Simulation summary

| crystal | symmetry | system | method | remark | result | lab value |
|---|---|---|---|---|---|---|
| HfSc2N2 | Immm | - | HSE06 | - | average volume per atom 13.9 Å³/atom | - |
| AuNiPd4 | P4/mmm | - | PBEsol | - | frequency of the lowest Γ-point optical mode (negative values denote imaginary frequencies) 67.17 cm⁻¹ | - |
| B1 ZnSe | - | - | WC | - | average volume per atom 18.9 Å³/atom | ZnSe (F-43m): volume 22.55 Å³/atom (diffraction) |
| HfRb2I6 | R-3 | - | PET-OMat-S+D3(BJ) (machine-learned potential) | without LO-TO splitting | highest Γ-point phonon frequency 150 cm⁻¹ | - |
| Mg2GeSiAs4 | I-4 | - | CAM-B3LYP | without LO-TO splitting | highest Γ-point phonon frequency 398 cm⁻¹ | - |
| Fe2Sr3O5 | Immm | - | r2SCAN | - | a 3.537 Å; lattice parameter b 3.931 Å; lattice constant c 20.66 Å; density 5.256 g cm⁻³; average distance from each atom to its closest neighbor 2.148 Å; minimum distance from Fe to its nearest neighbors 1.966 Å | a = 3.517, b = 3.954, c = 20.917 Å (synchrotron powder X-ray diffraction, on the paper's own axes) |
| SnCo2Sc | Fm-3m | at 15 GPa | LDA | - | net magnetization 0.24 μB/atom | SnCo2Sc (Fm-3m) at ambient pressure: saturation moment per atom 0.255 μB (at 4.2 or 5 K) |
| Al8NiCu3 | Pm-3m | - | PET-OMat-S (machine-learned potential) | without LO-TO splitting | highest Γ-point phonon frequency 323 cm⁻¹ | - |